First-principles data

Compound; Space group; Method; Remark; Result; observed
potassium trifluorostannate(II); R3c, #161; r2SCAN; -; volume 19.7 Å³/atom; KSnF3 (P-1): volume 19.00 Å³/atom (293 K, diffraction)
ZrTc₂Ga; Fm3̄m, #225; r2SCAN; -; volume 15.8 Å³/atom; -
Cu₃GaTe₂I₂; P4̄m2, #115; HSE06; -; formation energy -0.40 eV/atom; -
LiZr3SbTe3; P21/m; r2SCAN+rVV10; -; "density 6.07 g/cm³; energy above competing phases 75 meV/atom; cohesive energy 4.70 eV/atom; states at Fermi level 0.26 per eV per atom"; -
ThTeSe; Pnma; HSE06; -; theoretical least direct gap 0.53 eV; -
ReBe4Si; F-43m; r2SCAN; -; volume 9.3 Å³/atom; -
K₆BaS₄; P4₂/nmc, #137; r2SCAN; -; net magnetic moment 0.00 μB/atom; -
SrPd3Ga2; P6/mmm; r2SCAN, for the best-conducting or the mean polarisation; above a zero of ε1 at 4.64 eV that is too damped to count; energy of the lowest plasmon for the best-conducting or the mean polarisation 12.55 eV; -
CdBrF; Pmmn, #59; r2SCAN+D4; -; density 5.07 g/cm³; -
Zr₅BeSn₃; P6₃/mcm, #193; PBEsol, at 300 K with vibrations; -; volume at 300 K with vibrations by PBEsol 20.35 Å³ per atom; -
AlOBr; Pmmn; HSE06; -; theoretical band gap 5.51 eV; -
ZnGeAsP; Cc, #9; a calculation of effective masses (r2SCAN on HSE06's structure, without spin-orbit coupling); -; "mean hole mass 0.35 mₑ; density-of-states mass of the electrons 0.43 mₑ; electron mass in the lightest direction 0.16 mₑ; electron mass in the heaviest direction 0.34 mₑ; electrons' distance to the next band at their edge 0.11 eV; density-of-states mass of the holes 0.39 mₑ"; -